Calculated properties

At the GGA-PBEsol level, CoNi3Si8 (C2/m) (+1% [010] uniaxial strain) shows a calculated band gap of 0.00 eV. According to DFT-LDA, a 2D sheet of yttrium triiodide (constrained to the SbI3 lattice) has an ionisation energy of 6.47 eV. According to PBEsol+SOC, rock salt strontium monotelluride ((001) in-plane biaxial strain of +1.6%) has a calculated smallest direct gap of 2.122 eV. As measured, unstrained SrTe (Fm-3m) has a smallest direct gap of 3.6 eV (optical spectroscopy). At the LAK level, ordered Ta0.5Nb0.5N (P2/m) (at p = 6 GPa) shows a calculated band gap of 0.00 eV. At the PET-MAD-S 1.6 (machine-learned potential) level, In4GaAlN6 (Cm) shows a polycrystalline shear modulus in the Voigt-Reuss-Hill approximation of 73.18 GPa, a Hill-averaged Young's modulus of 189.8 GPa, a νH of 0.297, a Vickers hardness (empirical model) of 11.05 GPa, a polycrystalline P-wave velocity of 6.296 km/s and a vt (polycrystal) of 3.385 km/s. According to r2SCAN meta-GGA, Na4SeSO8 (F222) (-2.4% [100] uniaxial strain) has an effective mass of electrons of 0.64 m_e. According to PET-OMAD-S (machine-learned potential), ordered PdGe0.5Si0.5 (Pmn2_1) has a volume per atom of 15.2 Å³/atom. At the GGA-PBE level, Zr2NiZnGe2 (Immm) ((010) in-plane biaxial strain of -0.8%) shows a volume per atom of 16.6 Å³/atom. According to RPBE, a 2D sheet of boron monophosphide has a conduction band minimum below the vacuum level of 4.13 eV. According to HSE06@PBE, LaAs3O8 (Cm) (at 3 GPa) has a calculated smallest direct gap of 2.801 eV. At the GGA-PBEsol level, CaPbC2O6 (R-3) shows a mass per unit volume of 4.577 g/cc, a ⟨dNN⟩ of 1.525 Å, a lattice parameter a of 5.147 Å, a c-axis lattice parameter of 17.43 Å and a mean Pb-site bond distance (CN = 6) of 2.568 Å. At the GGA-PBEsol level, Ta2TiVC4 (C2/m) (-1% [010] uniaxial strain) shows a longest V–neighbour distance in the first coordination sphere of 2.135 Å and an average transverse strain of 0.238 %. At the GFN1-xTB (tight binding) level, 21R-SiC (R3m) (+3% uniaxial strain along [1-100]) shows a hole effective mass (harmonic mean over directions) of 0.851 m_e. In experiments on unstrained SiC (6H, P63mc), the hole mass is 1 m_e (single overall value). At the GGA-PBEsol level, strontium iron arsenide (I4/mmm) shows a formation energy per atom of -0.60 eV/atom. According to GGA-PBE, cubic aluminium nitride (F-43m) ((111) in-plane biaxial strain of +1%) has an effective mass of electrons of 0.38 m_e. According to PET-OMat-S (machine-learned potential), ZrPdGe2 (Pmc21) has a wavenumber of the lowest-lying optical phonon at the Brillouin zone centre (negative if imaginary) of 50.24 cm-1. At the GGA-PBEsol level, β-MnO2 (P42/mnm) (+1.2% biaxial strain in the (001) plane) shows a volume per atom of 9.1 Å³/atom. Measurements on unstrained MnO2 (P42/mnm) find a volume of 9.25 Å³/atom (diffraction). At the r2SCAN meta-GGA level, Lu2O3 (R-3c) shows an effective mass of electrons of 0.41 m_e. According to PBE+D3(BJ), GePtS2Se2 (P3m1) ((0001) in-plane biaxial strain of -1.5%) has a strain energy Es of 4.600 meV atom⁻¹ and an average in-plane normal stress (+ tensile, − compressive) of -2.403 GPa. At the HSE06@PBE level, Si2CO6 (C2) shows a calculated band gap of 8.45 eV. According to PET-OMAD-S (machine-learned potential), Cd6Se5Te (R3) (remark: without LO-TO splitting) has an ω_max(Γ) of 188 cm-1. At the HSE06@PBE level, a 2D sheet of ordered GeS1.5Se0.5 (remark: doubtful: the step to a band edge, which was taken from another method's bands, may not hold here) shows a conduction band minimum below the vacuum level of 5.41 eV. According to GGA-PBEsol, AlBNSb (R3m) has a D(E) averaged from about 0.2 eV below to about 0.2 eV above EF of 0.152 states/eV per atom and an average vF of 5.496 10⁵ m/s. According to GGA-PBE, ordered Ta0.5Nb0.5C (Imm2) (remark: without LO-TO splitting) has an ω_max(Γ) of 539 cm-1.